PBEsol run on beta-CuCl finished: lowest ω_opt(Γ) (< 0 if imaginary) = 39.91 1/cm
PET-OMat-S (machine-learned potential) run on WRu3 [Pmmm] finished: lowest ω_opt(Γ) (< 0 if imaginary) = 79.96 1/cm
SevenNet-l3i5 (machine-learned potential) run on BaSrZr₂O₆ (barium strontium zirconium oxide) [No. 38] finished: lowest ω_opt(Γ) (< 0 if imaginary) = -35.73 1/cm
PET-OMat-S (machine-learned potential) run on Rh-Al compound RhAl [No. 187] finished: lowest ω_opt(Γ) (< 0 if imaginary) = 218.6 1/cm
SevenNet-0 (machine-learned potential) run on SnZn₂GeO₆ [No. 146] finished: lowest ω_opt(Γ) (< 0 if imaginary) = 106.3 1/cm
PBEsol run on Ge3N4 [P31c], -2.4% biaxial strain in the (0001) plane, other dimensions held finished: lowest ω_opt(Γ) (< 0 if imaginary) = 105.8 1/cm, mean clamped-ion dielectric constant = 5.040, static refractive index n(0) averaged over directions = 2.245, linear birefringence (e-ray index minus o-ray index) = 0.023 [observed: unstrained Ge3N4 (Fd-3m): refractive index = 2.4 (Brillouin scattering combined with laser ultrasonics)]
PBE run on Ag-Pd-Al compound AgPdAl₂ [No. 225] finished: lowest ω_opt(Γ) (< 0 if imaginary) = 99.39 1/cm
PET-OMat-S (machine-learned potential) run on InGaSb₂ (indium gallium antimonide) [No. 156], under uniaxial strain of +1% in the [11-20] direction finished: lowest ω_opt(Γ) (< 0 if imaginary) = 32.24 1/cm